[PW91] WNbC₂ (space group Pmm2, #25): calculated band gap = 0.00 eV
[PET-OMAD-S (machine-learned potential)] GaAlN₂ (space group R3m, #160): volume = 10.9 Å³ per atom
[RPBE] rhombohedral perovskite potassium niobate, under biaxial strain of -2.25% in the (0001) plane: mean electron effective mass = 1.02 electron masses
[DFT-LDA] LuNi₂Ge₂ (space group I4/mmm, #139): density of states within about 0.2 eV of the Fermi level = 0.636 states/eV per atom
[GGA-PBEsol] Al2Ti (space group Immm), on the lattice of Al2Cu: density of states within about 0.2 eV of the Fermi level = 1.157 states/eV per atom, mean Fermi velocity = 2.770 10⁵ m/s
[PBE0] rock-salt PbSe (space group Fm-3m), -0.5% biaxial strain in the (111) plane: calculated band gap = 1.26 eV [measured: unstrained PbSe (rocksalt, Fm-3m): band gap 0.26 eV (direct)]
[HSE06@PBE] potassium peroxide (space group P6₃/mmc, #194): calculated smallest direct gap = 4.277 eV
[GGA-PBEsol] fluorite-type strontium fluoride: shear modulus (Hill average) = 34.44 GPa, Young's modulus (Hill average) = 89.40 GPa, elastic constant C11 = 125.5 GPa, elastic constant C12 = 47.77 GPa, elastic constant C44 = 31.77 GPa, highest zone-centre vibration of the computed cell = 350.7 cm⁻¹ [measured: shear modulus 35 GPa (cubic, polycrystal, 293 K), Young's modulus 85 GPa (single crystal), C11 121.6 GPa (300 K, ultrasonic pulse-echo), C12 45 GPa (cubic, single crystal, 298 K), C44 31.8 GPa (single crystal)]